## TiHfBa₂S₆ (P2₁/c)
DD-r2SCANH with spin-orbit coupling results
calculated VBM–CBM gap: 1.15 eV

## Au₆Pd₃Ni (C2/m)
r2SCAN results
remark: the magnetic order is undecided
maximum local magnetic moment: 0.97 μ_B
magnetization: 0.00 T
magnitude of the spin polarisation of the Fermi-level density of states: 0.00 %
energy change from FM to the most stable non-FM ordering: -2.4 meV per magnetic atom

## antiperovskite Mn3NiN (Pm-3m)
r2SCAN results
volumetric mass density: 6.75 g cm⁻³
energy relative to the most stable decomposition products: 53 meV/atom
cohesive energy: 4.19 eV per atom
electronic density of states at the Fermi level N(EF): 0.56 per eV per atom

## Mn₂Ti₄Sc (I4/mmm), double counting: fixed, bands: r2scan, kelvin: 600
r2SCAN+DMFT at 600 K with a fixed double counting, paramagnetic results
charge gap of the paramagnetic DMFT solution: 0.0 eV
DMFT mass enhancement: 1.28
γ_DMFT per f.u.: 27.4 mJ/(mol K²)
maximum persistent local moment μ_loc (one Cartesian component, paramagnetic DMFT): 0.36 μ_B
largest instantaneous local magnetic moment along one axis from DMFT: 1.86 μ_B

## RhVS4 (Ima2)
r2SCAN+rVV10 results
formation energy per atom: -0.78 eV per atom

## RbN₂ (Immm)
r2SCAN results
volumetric mass density: 2.72 g cm⁻³
cohesive energy: 3.61 eV per atom

## Cu2NiO3 (P-1)
r2SCAN+U results
volumetric mass density: 6.51 g cm⁻³
energy relative to the most stable decomposition products: 37 meV/atom

## antiperovskite CuMn₃N (Pm3̄m)
r2SCAN results
bulk elastic modulus: 133 GPa

## MgNi₇Co₂O₁₄B₂ (P2/m)
HSE06 results
remark: the magnetic order is undecided
net spin moment: 0.08 μB per atom

## Cs2NaAlBi2 (Ibam), (010) surface
r2SCAN results
surface energy γ: 0.09 J/m2

## GaCuTi₆ (P4̄m2)
r2SCAN results
volumetric mass density: 5.53 g cm⁻³
energy relative to the most stable decomposition products: 24 meV/atom
cohesive energy: 4.55 eV per atom
electronic density of states at the Fermi level N(EF): 0.94 per eV per atom

## InCoBaO₄ (P2₁/m)
r2SCAN+U results
formation energy per atom: -1.95 eV per atom

## Au₂BaS₂ (I4₁/amd)
HSE06 results
calculated Eg^dir: 2.56 eV
measured: band gap = 2.49 eV

## VNa₇O₆ (112) (P4₂/nnm)
r2SCAN results
surface energy γ: 0.44 J/m2

## TcRuHf₄Ba₅KO₁₈ (P2/m)
HSE06 results
formation energy per atom: -2.89 eV per atom

## TaY₂O₅ (Pnma)
r2SCAN results
volume: 13.1 A^3/atom

## BiCrMg₂ (I4/mmm)
r2SCAN+rVV10 results
volume: 22.1 A^3/atom

## ReTeS (311) (F4̄3m)
r2SCAN+rVV10 results
remark: may be polar
surface energy γ: 1.00 J/m2

## Li₂NiMnP₂O₈ (P2₁/m)
derived from the RPA on the spins' coupling (on r2SCAN+U's orbitals) results
RPA stabilization energy of the lowest antiferro- or ferrimagnetic order over FM: 10 meV per magnetic atom

## Co₁₃O₁₆ (R3̄m)
r2SCAN+U results
volumetric mass density: 6.15 g cm⁻³
energy relative to the most stable decomposition products: 137 meV/atom

## Cu₂NiTi₃ (P3̄m1)
PBEsol results
bulk elastic modulus: 156 GPa

## Cr₃KO₈ (C2/m)
r2SCAN+U results
G: 22 GPa
tensile modulus: 54 GPa

## Ga2Sn2O5 (P21)
r2SCAN+rVV10 results
calculated Eg^dir: 2.48 eV

## VO₅As (P4/n)
r2SCAN+rVV10 results
net spin moment: 0.00 μB per atom